Calculated properties

Compound & Space group & System & measured & Theory & Remark & Result \\
\hline
Ti3MoCo2Si2Ge & No. 44 & - & - & hybrid DFT (HSE06) & doubtful: it includes the strain energy of another functional's geometry & ΔEf -0.6 eV atom⁻¹ \\
Nb3Ti2Se7Te3 & No. 156 & - & - & hybrid DFT (HSE06) & doubtful: it includes the strain energy of another functional's geometry & ΔEf -0.9 eV atom⁻¹ \\
CsAlS2 & R-3m & - & - & LAK & - & ΔEf -1.3 eV atom⁻¹ \\
Mg6SiGe3 & Amm2 & - & - & DFT (r2SCAN) & - & unit-cell parameter a 4.036 Å; b-axis length 9.842 Å; unit-cell parameter c 9.813 Å; crystallographic density Dx 3.338 g cm⁻³; average nearest-neighbor distance ⟨dNN⟩ 2.651 Å \\
Mg4ZnSeTe4 & No. 8 & +0.75% biaxial strain in the (001) plane & - & DFT (r2SCAN) & - & strain-induced change in total energy 0.617 meV atom⁻¹; average in-plane stress (tensile positive) 0.421 GPa \\
V4Zn4Co & No. 139 & - & - & DFT (r2SCAN) & - & average DOS within approximately ±0.2 eV of the Fermi level 0.628 states/eV per atom \\
TiCr5Ga2 & No. 115 & +3% uniaxial strain along [100], other dimensions held & - & DFT (r2SCAN) & - & distance from titanium to the closest atom in its first coordination shell 2.272 Å; maximum first-shell bond length around titanium 2.309 Å \\
C3H3BrN2O3 & No. 11 & at 6 GPa & - & HSE06+D3 & - & maximum first-shell bond length around bromine 1.819 Å; ΔV/V0 -22.56 % \\
In2STe2 & No. 44 & - & - & BLYP & - & ΔEf -0.5 eV atom⁻¹ \\
HgCd3TeSe3 & No. 160 & - & - & PBE0-1/3 & - & calculated band gap 2.0 eV \\
C10H10Cl6IN2P & C2/m & - & - & PET-MAD-S 1.6+D3(BJ) (machine-learned potential) & without LO-TO splitting & maximum zone-center phonon frequency (no LO-TO splitting) 3211 cm^-1 \\
ScSeF & No. 186 & - & - & DFT (PBEsol) & - & average volume per atom 17 Å3/atom \\
La2Pd3ZnSb4 & No. 115 & - & - & SOGGA & - & average volume per atom 22 Å3/atom \\
K2NiF4-type barium orthostannate & - & +1.5% shear strain between [110] and [001] & - & DSH & - & calculated min. direct gap 5.974 eV \\
Al2Mo5 & No. 166 & - & - & DFT (r2SCAN) & - & R(589 nm) 54.44 %; RI at 589 nm 3.913; extinction coefficient at 589 nm 3.196; RI at 193 nm 1.119; extinction coefficient at 193 nm 2.503 \\
orthorhombic ZnSiN2 & Pna21 & +3% shear strain between [001] and [100] & - & CHGNet 0.3.0 (machine-learned potential) & - & strain-induced change in total energy 1.921 meV atom⁻¹; shear stress 1.877 GPa \\
Hf2Ge & No. 140 & +0.5% uniaxial strain along [001] & unstrained Hf2Ge (I4/mcm): band gap 0 eV (metallic, no gap) & HSE12s+SOC & - & calculated band gap 0.0 eV \\
Al5Ga3N8 & No. 21 & -1.5% uniaxial strain along [100] & - & DD-r2SCANH & - & calculated band gap 4.2 eV \\
In2Ga4AlP7 & No. 160 & at 4.5 GPa & - & DFT (r2SCAN) & - & average volume per atom 21 Å3/atom \\
BaSrNi2Zn2Ge4 & No. 21 & at 8 GPa & - & DFT (PBEsol) & - & average volume per atom 17 Å3/atom \\
L12 FePt3 & Pm-3m & +1.6% biaxial strain in the (001) plane & - & DFT (LDA) & not the ground state & average in-plane stress (tensile positive) 4.714 GPa \\
RbLiAuBr4 & Pmmm & - & - & DFT (r2SCAN) & - & ΔEf -1.2 eV atom⁻¹ \\
TiNi4Pt5 & No. 123 & - & - & PET-OMat-S (machine-learned potential) & - & K0 204 GPa \\
MgFe2O3 & No. 71 & - & - & DFT (r2SCAN) & - & ΔEf -1.9 eV atom⁻¹ \\
SrCaF4 & No. 123 & -2% biaxial strain in the (001) plane & - & hybrid DFT (HSE06) & - & calculated min. direct gap 9.201 eV; direction-averaged hole mass mh (harmonic mean) 2.051 m_0; strain-induced change in total energy 5.990 meV atom⁻¹; average in-plane stress (tensile positive) -3.288 GPa \\
Hg3Zn4Te7 & No. 8 & - & - & hybrid DFT (HSE06) & - & ΔEf -0.5 eV atom⁻¹ \\
Mg2PdGaO6 & R3 & - & - & PBEsol+DMFT & - & long-time d-shell moment in the paramagnet (maximum over sites) 0.181 μB; largest instantaneous d-shell moment m_inst 1.210 μB; quasiparticle mass enhancement 1.067 \\
TaAg & No. 221 & - & - & DFT (r2SCAN) & - & average volume per atom 18 Å3/atom \\
MnRhCoAl & No. 131 & - & - & DFT (PBEsol) & - & average DOS within approximately ±0.4 eV of the Fermi level 0.495 states/eV per atom; spin polarization near EF 60.45 %; maximum local spin moment 3.081 μB; total energy with respect to the F-43m-ordered phase 16.21 meV atom⁻¹ \\
YLuIn2Al4 & No. 123 & - & - & MACE-MPA-0 (machine-learned potential) & - & GH 42.34 GPa; Young's modulus (Voigt–Reuss–Hill average) 104.0 GPa; stiffness matrix element C11 106.1 GPa; stiffness matrix element C12 39.84 GPa; stiffness matrix element C13 42.21 GPa; stiffness matrix element C33 113.1 GPa \\
Ge5SSe2Te2 & No. 166 & at 2 GPa & - & DFT (r2SCAN) & - & ΔV/V0 -3.095 % \\
BaLuP2O8 & No. 164 & +2% biaxial strain in the (0001) plane, other dimensions held & - & PET-OMAD-S (machine-learned potential) & - & strain-induced change in total energy 5.904 meV atom⁻¹; average in-plane stress (tensile positive) 2.963 GPa \\